Computed values

| crystal | space group | case | method | remark | result | expt. |
|---|---|---|---|---|---|---|
| chalcopyrite CuGaSe2 | - | at 2 GPa | r²SCAN0 | - | theoretical VBM–CBM gap 2.35 eV | CuGaSe2 (chalcopyrite, I-42d) at ambient pressure: band gap 1.7 eV (298 K) |
| tetragonal TaWGeSi3 | P4mm | +1.6% biaxial strain in the (100) plane | r²SCAN+SOC | - | theoretical VBM–CBM gap 0.00 eV | - |
| hexagonal LuPtP | P-6m2 | - | HSE06 hybrid DFT | - | minimum optical phonon frequency ω_min at the Γ point (imaginary modes negative) 60.47 cm^-1 | - |
| rhombohedral Al7As2Sb5 | R3m | -1% uniaxial strain along [11-20] | r2SCAN meta-GGA | - | volume per atom 27.4 Å3/atom | - |
| tetragonal Sr2Ca2SbBiO | I4mm | -1% uniaxial strain along [001] | BLYP | - | strain-induced change in total energy 0.589 meV/atom; axial stress under uniaxial loading (tensile positive) -0.598 GPa | - |
| tetragonal YAuInGa4 | P4/mmm | - | SevenNet-0 (machine-learned potential) | - | minimum optical phonon frequency ω_min at the Γ point (imaginary modes negative) 23.74 cm^-1 | - |
| orthorhombic Sc2S2Se | Immm | - | optB88-vdW | - | CBM effective mass 0.47 m_0 | - |
| hexagonal Zr2GaN | P63/mmc | - | DFT (PBEsol) | - | ΔEf -1.28 eV/atom | - |
| HP1-SiS2 | P21/c | at 2 GPa | r²SCAN+D3(BJ) | - | volume per atom 20.9 Å3/atom | SiS2 (I-42d) at ambient pressure: volume 21.34 Å³/atom (diffraction) |
| trigonal ZrNb3C2N2 | P3m1 | - | DFT (PBEsol) | - | volume per atom 11.3 Å3/atom | - |
| CdBe4S2Se3 | Imm2 | - | PET-MAD-S 1.6 (machine-learned potential) | - | ΔEf -0.96 eV/atom | - |
| hexagonal Co3Si | P63/mmc | - | r2SCAN meta-GGA | - | minimum optical phonon frequency ω_min at the Γ point (imaginary modes negative) 49.56 cm^-1 | - |
| MgP2 | Pna21 | - | DFT (PBEsol) | - | ΔEf -0.36 eV/atom | - |
| rhombohedral ZnCN2 | R-3m | - | HSE06 hybrid DFT | - | theoretical VBM–CBM gap 3.41 eV | ZnCN2 (I-42d): band gap 4.32 eV (indirect gap) |
| Ta8MnMo | P-1 | at 10 GPa | DFT (PBEsol) | - | volume per atom 16.0 Å3/atom | - |
| orthorhombic Ta2NbWRu2 | Cmmm | +3% uniaxial strain along [001], other dimensions held | DFT (PBEsol) | without LO-TO splitting | highest phonon wavenumber at q = 0 (without LO–TO splitting) 228 cm^-1 | - |
| tetragonal SrClI | P4/nmm | - | r²SCAN+D3(BJ) | - | ΔEf -2.60 eV/atom | - |
| tetragonal NbMnGa | I4mm | - | DFT (PBEsol) | doubtful | magnetic moment 0.07 Bohr magnetons per atom | - |
| hexagonal Ca3AuAl3Si2 | P-62m | on the lattice of Ca3NiAl3Si2 | DFT (PBEsol) | - | theoretical VBM–CBM gap 0.00 eV | - |
| rhombohedral ZrCu3NiGa | R3m | - | DFT (PBEsol) | - | bulk modulus B0 162 GPa | - |
| La2AuNi2 | Immm | - | HSE06 hybrid DFT | - | theoretical VBM–CBM gap 0.00 eV | - |
| Zr2InN | P63/mmc | +1.5% uniaxial strain along [0001] | BEEF-vdW | - | electronic DOS in a window of about ±0.2 eV centered on the Fermi energy 0.418 states/eV per atom; strain-induced change in total energy 1.886 meV/atom; axial stress under uniaxial loading (tensile positive) 2.466 GPa | - |
| orthorhombic Pb5S3Se2 | Immm | - | DFT-LDA | doubtful: the gap is so narrow that the bands may be inverted | hole effective mass mh* harmonically averaged over directions 0.091 m_0 | - |
| beta-SrCN2 | - | - | DFT (PBEsol) | - | ΔEf -0.91 eV/atom | SrCN2 (phase not stated): formation enthalpy -72.5 kcal/mol (298 K) |